Simulation summary

Within optB88-vdW, tetragonal SiW (P4/nmm) is found to have a volume of 14.4 Å³ per atom.

trigonal Cd2Zn2S3Te (P3m1) was studied in PBEsol, where its volume equals 23.9 Å³ per atom.

Within AM05, ZrSi2-type hafnium disilicide (4 GPa) is found to have a volume of 15.3 Å³ per atom. When HfSi2 (Cmcm) at ambient pressure is measured, the volume is 16.23 Å³/atom (diffraction).

Within LDA, GaAlPSb (R3m) is found to have a volume of 23.7 Å³ per atom.

tetragonal RbMg4P2As (P4/mmm) (uniaxial strain ε = +1.2% along [100]) was studied in PBEsol, where its volume equals 24.8 Å³ per atom.

orthorhombic ordered Hf1.5Ti1.5In (C222) was studied in PET-OMAD-S (machine-learned potential), where its volume equals 19.3 Å³ per atom.

Within r2SCAN+D3(BJ)-ATM, Cd3Zn3S2Se4 (P3m1) (+0.8% uniaxial strain along [1-100]) is found to have a volume of 24.3 Å³ per atom.

Within SevenNet-0 (machine-learned potential), monoclinic LaAuInGa2 (C2) is found to have a volume of 22.6 Å³ per atom.

Within HSE06, Sn3SiO8 (P3) is found to have a volume of 21.9 Å³ per atom.

trigonal Hf2Sn3S4Se6 (P3m1) was studied in rev-vdW-DF2, where its volume equals 24.9 Å³ per atom.

tetragonal SrCaCd (P4/nmm) was studied in HSEsol, where its volume equals 37.3 Å³ per atom.

Mg2CdHgTe4 (P3m1) was studied in r2SCAN+rVV10, where its volume equals 34.1 Å³ per atom.